formula	symmetry	case	method	remark	result	lab value
LaPt3Se4	Pm-3n, No. 223	-	r2SCAN meta-GGA	-	net moment 0.0 μB per atom	-
CaZr2Rh3	P4/mmm	-	r2SCAN meta-GGA	-	shear modulus 43 GPa; Young's modulus 115 GPa	-
orthorhombic Y3Ge5	-	(133) slab	r2SCAN meta-GGA	-	surface energy 0.9 J/m²	-
Ti2GaO	P63/mmc, No. 194	-	r2SCAN meta-GGA	-	volume 13 Å³ per atom	-
Cd3(PO4)2	P21/c, No. 14	-	r2SCAN meta-GGA	-	net moment 0.0 μB per atom	-
Y3GaSi3	Imm2, No. 44	-	r2SCAN meta-GGA	-	bulk modulus 92 GPa	-
τ-Zr2Co21B6	-	-	r2SCAN meta-GGA	-	energy of the cheapest swap of two unlike atoms 0.34 eV	-
Nb4Rh2Te13	C2/m, No. 12	-	r2SCAN+D4	-	energy of formation -0.5 eV per atom	-
Pt2MnAl	I4/mmm	neutral Mn vacancy, Mn-rich	r2SCAN meta-GGA	-	defect formation energy 1.2 eV	-
Er2Os2Al	Immm, No. 71	(001) slab	r2SCAN meta-GGA	-	work function 2.4 eV	-
Ba2Ti3Nb4O18	P21/c	-	r2SCAN+U	-	energy of formation -3.2 eV per atom	-
Ba2SrTeO6	R-3, No. 148	-	HSE06 hybrid DFT	-	calculated least direct gap 5.52 eV	-
Na3Fe5O9	C2/c, No. 15	-	r2SCAN+U+rVV10	-	shear modulus 38 GPa; Young's modulus 100 GPa	-
V2GaC	P63/mmc, No. 194	(10-10) slab	the study of adsorption in HSE06+D4 (starting from r2SCAN's structures)	-	adsorption energy of Cl by HSE06+D4 -1.77 eV	-
Rh2Cu	P-3m1	-	r2SCAN meta-GGA	-	net moment 0.0 μB per atom	-
Li2CoW2O8	P-1, No. 2	-	r2SCAN+U	-	shear modulus 62 GPa; Young's modulus 159 GPa	-
Y3GaN2	P63/mmc, No. 194	-	r2SCAN+rVV10	-	net moment 0.0 μB per atom	-
YZrN2	R-3m, No. 166	interstitial B atom	r2SCAN meta-GGA	with one N atom pushed out of its site	binding energy of one added B atom -3.46 eV; volume that one added B atom takes up 16.1 Å³	-
Tb(SeO3)F	P21/m, No. 11	-	a learned potential, harmonic, on a structure that the potential relaxed and DFT didn't	-	lowest optical phonon at Γ (negative if imaginary) by a learned potential 43 cm⁻¹; highest phonon at Γ without the LO shift by a learned potential 879 cm⁻¹; lowest phonon among the waves that double the cell (negative if imaginary) by a learned potential 19 cm⁻¹; top of the phonon spectrum by a learned potential 894 cm⁻¹	-
CoZr7O16	P1, No. 1	-	r2SCAN meta-GGA	-	volume 12 Å³ per atom	-
layered perovskite La2Ti2O7	P21, No. 4	Cu-on-Ti substitution	the study of a defect (r2SCAN, against HSE06's band edges)	-	defect's formation energy in mid-gap, under the growth that favours it 1.21 eV	-
Ba15PbHf4Ti12O48	Cm	-	HSE06 hybrid DFT	-	volume 13 Å³ per atom	-
CuSn2Sb3	Cc, No. 9	-	r2SCAN meta-GGA	-	surface energy of the lowest termination of the easiest face 0.38 J/m²	-
BaMg6Zn4	P-6m2	(11-20) surface, slab: large	RPBE	-	adsorption energy of Cl by RPBE -2.45 eV; adsorption energy of OH by RPBE -1.84 eV; adsorption energy of Cl less that of OH by RPBE -0.605 eV	-
zircon-type LuVO4	I41/amd	-	r2SCAN+rVV10	-	volume 13 Å³ per atom	volume 12.80 Å³/atom (298 K, diffraction)
Na3BiZn2O6	C2/m, No. 12	-	r2SCAN meta-GGA	-	net moment 0.0 μB per atom	-
CaRu6P4	P-6m2, No. 187	-	r2SCAN meta-GGA	-	shear modulus 108 GPa; Young's modulus 282 GPa	-
Ti5Al2Sn	I4/mmm, No. 139	(001) slab	r2SCAN meta-GGA	-	surface energy 1.8 J/m²	-
Ra2BiFeS5	Pnma	-	r2SCAN+rVV10	-	density 5.79 g/cm³; energy above competing phases -26 meV/atom; cohesive energy 4.31 eV/atom	-
La16MnO16Se3S8	Fmm2, No. 42	(103) slab	r2SCAN meta-GGA	-	surface energy 0.7 J/m²	-
GdInO3	P63cm	interstitial B	r2SCAN meta-GGA	may include the filling of a band	binding energy of one added B atom -1.65 eV	-
Y3In	P63/mmc, No. 194	-	r2SCAN, from the Fermi surface	-	mean plasma frequency 2.31 eV	-